First-principles data

compound, symmetry, system, method, remark, result, experiment
GaB2As3, P3m1, -, r2SCAN meta-GGA, doubtful, κph ∥ c at 300 K 37.87 W m⁻¹ K⁻¹, -
Cu₂Hf, No. 191, -, DFT (PBEsol), -, lowest optical-branch frequency at the BZ center (negative for an imaginary mode) 117.3 cm^-1, -
Sb2GaN2As, P3m1, -, PET-OMat-S (machine-learned potential), -, lowest optical-branch frequency at the BZ center (negative for an imaginary mode) 62.54 cm^-1, -
PtNiGeSi, Pmm2, at 7.5 GPa, r2SCAN meta-GGA, -, "near-Fermi-level density of states (DOS, window half-width ≈ 0.2 eV) 0.215 states/eV per atom; average vF 6.722 10⁵ m/s", -
Ca₄O₁₀Zr₃, No. 139, -, r2SCAN meta-GGA, -, average electron effective mass 0.55 m0, -
Ag₂S₃Sc₂Se, No. 5, ε_biax = +2% in the (001) plane, r2SCAN meta-GGA, -, total (electronic + ionic) dielectric constant 9, -
BaI₄Sr, No. 166, -, HSE12, -, calculated E_gap 4.5 eV, -
KSbSn, No. 160, -, DFT (PBEsol), -, calculated E_gap 0.4 eV, "KSbSn (P63mc): optical gap = 0.54 eV (from a Tauc plot for an indirect gap, at an unstated temperature, by diffuse reflectance)"